Computed values

Q: What does r2SCAN+rVV10 give for GaP(110) deposited on Ge(100), lattice match 4?
A: The d_min (film–substrate) is 2.31 Å and the dipole-induced potential shift at the interface is 0.0441 eV.

Q: What does r2SCAN+rVV10 give for R-3m NaScO2(10-14) on P42/mnm SnO2(100), fit 2?
A: The work of separation is 1.09 J/m^2, the d_min (film–substrate) is 2.04 Å and the dipole-induced potential shift at the interface is -2.14 eV.

Q: What does G₀W₀@r2SCAN (with r2SCAN's spin-orbit coupling added) give for CdZn4S5 in P3m1?
A: The minimum vertical band gap from one-shot GW with spin-orbit coupling is 2.83 eV and the calculated G₀W₀+SOC gap difference E_g(direct) − E_g(fundamental) is 0.00 eV.

Q: What does r2SCAN+rVV10 with HSE06 band edges give for InAs(110) on a ScNbO4(110) substrate?
A: The barrier height for holes going from InAs to ScNbO4 is 3.45 eV and the barrier height for electrons going from ScNbO4 to InAs is -1.40 eV.

Q: What does r2SCAN+rVV10 give for Sr2B2O5(001) deposited on CdF2(110)?
A: The work of separation is 1.75 J/m^2, the d_min (film–substrate) is 2.18 Å and the dipole-induced potential shift at the interface is -0.665 eV.

Task: estimate the r2SCAN+rVV10 result for Tm2O2S(01-11) deposited on MgF2(100).
Answer: work of separation 0.760 J/m^2, d_min (film–substrate) 2.02 Å and dipole-induced potential shift at the interface -0.291 eV

Task: estimate the r2SCAN+rVV10 result for In(110) deposited on YMg(100).
Answer: work of separation 2.25 J/m^2, d_min (film–substrate) 3.07 Å and work function difference (In minus YMg) 1.06 eV

Task: estimate the r2SCAN+rVV10 result for Ag(111) on KBr(001) (rock salt structure) (remark: this method failed a lab check: a work of adhesion's change between two substrates).
Answer: work of separation 0.380 J/m^2, work of adhesion (capped at twice the metal surface energy) 0.383 J/m^2 and Young's contact angle 134 deg

Q: What does r2SCAN+rVV10 give for Pm-3m ZrRu(110) on Ia-3 Gd2O3(110) (remark: this method failed a lab check: work of separation)?
A: The work of separation is 1.77 J/m^2.

Task: estimate the r2SCAN+rVV10 with HSE06 band edges result for InOCl on Cu2WS4 (remark: this method failed a lab check: barrier for holes).
Answer: barrier height for holes going from Cu2WS4 to InOCl 2.35 eV

Task: estimate the r2SCAN+rVV10 with HSE06 band edges result for rhombohedral GeTe(11-20) on a Rb2HgO2(001) substrate.
Answer: barrier height for holes going from GeTe to Rb2HgO2 0.285 eV and barrier height for electrons going from Rb2HgO2 to GeTe -2.40 eV

Q: What does r2SCAN+rVV10 give for CuGaS2(110) deposited on ScNiSb(110)?
A: The work of separation is 1.37 J/m^2, the d_min (film–substrate) is 2.25 Å and the dipole-induced potential shift at the interface is 1.10 eV.

Task: estimate the r2SCAN+rVV10 result for ScAlN2(100) [wurtzite (11-20)] deposited on YPO4(110).
Answer: work of separation 1.36 J/m^2, d_min (film–substrate) 1.89 Å and dipole-induced potential shift at the interface 0.112 eV

Q: What does r2SCAN+rVV10 give for P42/mnm IrO2(100) on P-421m BaS3(100), fit 3 (remark: this method failed a lab check: work of separation)?
A: The work of separation is 1.64 J/m^2.

Task: estimate the r2SCAN+rVV10 with HSE06 band edges result for SrTe(100) on a Ba2ZnAs2(010) substrate.
Answer: barrier height for holes going from SrTe to Ba2ZnAs2 -0.831 eV and barrier height for electrons going from Ba2ZnAs2 to SrTe 0.250 eV

Q: What does r2SCAN with HSE06 band edges give for the Si(001)–Y5Ge3 interface?
A: The electron Schottky barrier is 0.0582 eV and the hole Schottky barrier is 1.06 eV.

Task: estimate the a dielectric-dependent hybrid + spin-orbit coupling result for the junction between β-AlGaO3 and β-In0.25Al0.75GaO3 grown on β-Al0.25Ga1.75O3(010) (remark: this method failed a lab check: barrier for holes).
Answer: barrier height for holes going from β-AlGaO3 to β-In0.25Al0.75GaO3 -0.0404 eV

Task: estimate the r2SCAN+rVV10 result for Cmcm CaPtO3(110) on Pm-3m CsBr(110).
Answer: work of separation 0.627 J/m^2, d_min (film–substrate) 2.57 Å and dipole-induced potential shift at the interface 0.985 eV

Task: estimate the r2SCAN meta-GGA result for a solid solution of hafnium in copper at a temperature of 400 K.
Answer: free energy of solute segregation to grain boundaries -0.910 eV, ΔE_seg (deepest site) -1.05 eV and solute-induced volume change ΔV per solute atom 10.8 Å3

Task: estimate the r2SCAN+rVV10 result for ZrSe3(001) deposited on CoF2(100).
Answer: work of separation 0.229 J/m^2, d_min (film–substrate) 3.10 Å and dipole-induced potential shift at the interface -0.207 eV

Task: estimate the r2SCAN+rVV10 result for Pnma LaGaO3(001) on Pnnm CaBr2(010), fit 2.
Answer: work of separation 0.879 J/m^2, d_min (film–substrate) 2.25 Å and dipole-induced potential shift at the interface -1.15 eV

Q: What does r2SCAN+rVV10 give for ZnCN2(110) deposited on WSe2(0001)?
A: The work of separation is 0.307 J/m^2, the d_min (film–substrate) is 3.16 Å and the dipole-induced potential shift at the interface is 0.157 eV.

Task: estimate the r2SCAN+rVV10 with HSE06 band edges result for hexagonal CdSe(0001)A contacted by Au(111) (remark: this method failed a lab check: a barrier's change between two metals on one substrate).
Answer: electron Schottky barrier 0.502 eV and hole Schottky barrier 0.955 eV
In experiments on Au on CdSe, the Schottky barrier for electrons is 0.49 eV (300 K, vacuum cleaved, photoresponse).

Task: estimate the r2SCAN meta-GGA result for the AlGaAs2(110)–ZrSi2 interface.
Answer: interface energy 0.819 J/m^2

Task: estimate the r2SCAN+rVV10 with HSE06 band edges result for InGa3N4(010) [wurtzite (11-20)] contacted by WSi2(110) (remark: this method failed a lab check: a barrier's change between two metals on one substrate).
Answer: electron Schottky barrier 0.116 eV and hole Schottky barrier 2.07 eV

Task: estimate the r2SCAN+rVV10 result for TbAs(100) deposited on InSe(0001) [P63/mmc].
Answer: d_min (film–substrate) 3.31 Å and dipole-induced potential shift at the interface -0.233 eV

Task: estimate the r2SCAN+rVV10 result for SiO2(101) [I-42d] deposited on IrF3(0001).
Answer: d_min (film–substrate) 1.59 Å

Task: estimate the r2SCAN meta-GGA result for cubic Li3Tl in Fm-3m, cubic.
Answer: average volume per atom 18.3 Å³/atom
In experiments on it, the volume is 18.55 Å³/atom (diffraction).

Q: What does r2SCAN meta-GGA give for MgAl3 in Pm-3m?
A: The net magnetization is 0.00 μB per atom.

Task: estimate the r2SCAN+rVV10 result for V(110) on Sr2TiO4(001) (K2NiF4 structure) (remark: this method failed a lab check: a work of adhesion's change between two substrates).
Answer: work of separation 1.64 J/m^2, work of adhesion (capped at twice the metal surface energy) 1.64 J/m^2 and Young's contact angle 116 deg

Q: What does r2SCAN+rVV10 give for BaF2(110) deposited on RbPrSe2(10-14), lattice match 2?
A: The work of separation is 0.639 J/m^2, the d_min (film–substrate) is 2.43 Å and the dipole-induced potential shift at the interface is -1.67 eV.

Q: What does r2SCAN+rVV10 with HSE06 band edges give for Fm-3m CoSi2(110) on R-3m B6P(10-11) (remark: this method failed a lab check: a barrier's change between two metals on one substrate)?
A: The electron Schottky barrier is 1.53 eV and the hole Schottky barrier is 1.68 eV.